Calculated properties

Ac2O3 (P-3m1), at a pressure of 8 GPa by HSE -> calculated smallest direct gap 5.287 eV
Al5InPAs5 (Pmm2) by N12 -> calculated smallest direct gap 1.423 eV
Hg2STe (P-4m2), +1% biaxial strain parallel to (001) by SOGGA11-X -> calculated smallest direct gap 1.429 eV, energy relative to the unstrained cell 0.913 meV/atom, mean in-plane stress, positive in tension 0.509 GPa
ilmenite-type MgGeO3 (R-3), uniaxial strain ∥ [0001]: -3% by WC -> calculated smallest direct gap 3.473 eV; vs experimental value: unstrained MgGeO3 (Pbca): optical gap 5.68 eV (polycrystal, 295 K, diffuse reflectance)
Au2SrBa3O4Br2 (Cm) by MVS -> calculated smallest direct gap 2.656 eV
Tl3TeBr (C2/m), (100) plane strained biaxially by +3%, remaining dimensions unchanged by HSE -> calculated smallest direct gap 1.205 eV, energy relative to the unstrained cell 6.111 meV/atom, mean in-plane stress, positive in tension 0.772 GPa
AgCaTeI (R-3m) by DSH -> calculated smallest direct gap 3.603 eV
wurtzite ZnSe by PBE0 -> calculated smallest direct gap 2.991 eV; vs experimental value: band gap 2.8 eV (wurtzite, 300 K, direct)
AlInPAs (R3m), +1% biaxial strain parallel to (0001) by HSE -> calculated smallest direct gap 1.986 eV
AlGaMgSeS2Te (P1) by HSE -> calculated smallest direct gap 3.021 eV
MoBa3O6 (C2/m) by HSE -> calculated smallest direct gap 3.721 eV
SnMg4Se2Te3 (R3m) by BEEF-vdW -> calculated smallest direct gap 1.148 eV
Hg2Cd3SeTe4 (R3m), -2.4% biaxial strain parallel to (10-10) by HISS -> calculated smallest direct gap 0.931 eV, energy relative to the unstrained cell 8.816 meV/atom, mean in-plane stress, positive in tension -1.759 GPa
GaCd2LiS4 (I-42m) by B3LYP -> calculated smallest direct gap 3.368 eV
InSr2O3Cl (P4/nmm) by vdW-DF-C09 -> calculated smallest direct gap 2.804 eV
La2Se3 (R-3c) by r²SCAN -> calculated smallest direct gap 2.756 eV; vs experimental value: La2Se3 (I-43d): band gap 2.3 eV